DFT (PBEsol) gives Sc₂ZnSnO₆ in P-6m2, hexagonal (external pressure of 8 GPa) a calculated energy gap of 0.32 eV. GW (G₀W₀@PBE) gives wurtzite MgO in P6₃mc, hexagonal (+2.25% isotropic strain within the (0001) plane) a calculated energy gap of 5.30 eV. In the lab, unstrained MgO (Fm-3m) shows a band gap of 7.8 eV (direct). PBE0@PBE predicts that ordered In₀.₅Ga₀.₅S₀.₂₅Se₀.₇₅ in P3m1, trigonal (+2% isotropic strain within the (0001) plane) (remark: doubtful: the step to a band edge, which was taken from another method's bands, may not hold here) has a calculated energy gap of 0.82 eV. DFT (PBE) gives ordered Sn₀.₅Ge₀.₅Se in Cm, monoclinic a calculated energy gap of 0.57 eV. r2SCAN+D4 gives KInSe₂ in I-42d, tetragonal (-1% isotropic strain within the (001) plane) a calculated energy gap of 1.90 eV. In experiments on KInSe2 (C2/c), the optical gap is 2.71 eV (at an unstated temperature, from a Tauc plot of absorption, on a film). PBE0@PBE predicts that SnC₃ in P-4m2, tetragonal has a calculated energy gap of 1.74 eV. DFT (PBEsol) gives InBSb₂ in P-4m2, tetragonal (+3% isotropic strain within the (100) plane) a calculated energy gap of 0.00 eV. HSE06@PBE predicts that a sheet of Sn2CO2 (+6% biaxial strain in its plane) has a calculated energy gap of 1.98 eV. RPBE gives BaAl₄ in I4/mmm, tetragonal (+1.5% isotropic strain within the (001) plane) a calculated energy gap of 0.00 eV. DFT (PBE) predicts that cubic Ti₂C (-3% isotropic strain within the (001) plane) has a calculated energy gap of 0.00 eV. r2SCAN+rVV10 predicts that GeSi₂O₆ in C222, orthorhombic (external pressure of 3 GPa) has a calculated energy gap of 5.11 eV. LAK predicts that rutile HfO2 in P42/mnm has a calculated energy gap of 4.70 eV. Measurements on HfO2 (phase not stated) find a band gap of 6.0 eV. hybrid DFT (HSE06) predicts that ScGa2B3N6 in Cm has a calculated energy gap of 3.78 eV. DFT-LDA gives cubic perovskite SrNbO₃ in Pm-3m, cubic (-1% isotropic strain within the (001) plane) a calculated energy gap of 0.00 eV. LAK predicts that Sr₂BiTaO₆ in R-3, rhombohedral has a calculated energy gap of 3.06 eV. DFT-LDA predicts that InScO₃ in P3m1, trigonal (+1.2% isotropic strain within the (11-20) plane) has a calculated energy gap of 2.03 eV. hybrid DFT (HSE06) gives ordered InSe₀.₅S₀.₅ in P-6m2, hexagonal a calculated energy gap of 1.35 eV. GW (G₀W₀@PBE) predicts that Zn₃S₂Se in P3m1, trigonal has a calculated energy gap of 2.41 eV. DFT-LDA predicts that ordered Ga₀.₅Al₀.₅N in P3m1, trigonal (ordered P3m1 structure with 38% unlike-atom pairs) has a calculated energy gap of 2.87 eV. PBE+D3(BJ) gives ordered ZnSe₀.₅Te₀.₅ in P3m1, trigonal a calculated energy gap of 0.49 eV. Experimentally, ZnSe0.5Te0.5 (alloy, F-43m) has a band gap of 2.3 eV. DFT (PBEsol) gives a sheet of WTaTe4 a calculated energy gap of 0.00 eV. DFT (r2SCAN) predicts that Li₂AgP in P6₃/mmc, hexagonal (external pressure of 3 GPa) has a calculated energy gap of 0.00 eV. PBEsol+D3(BJ) predicts that hexagonal ZnS (-2% isotropic strain within the (0001) plane) has a calculated energy gap of 1.95 eV. Measurements on unstrained ZnS (2H, P63mc) find a band gap of 3.91 eV (2 K, gap at Gamma). DFT (PBE) predicts that Fe2P-type BaCl₂ (-2% uniaxial strain parallel to [0001]) has a calculated energy gap of 4.48 eV.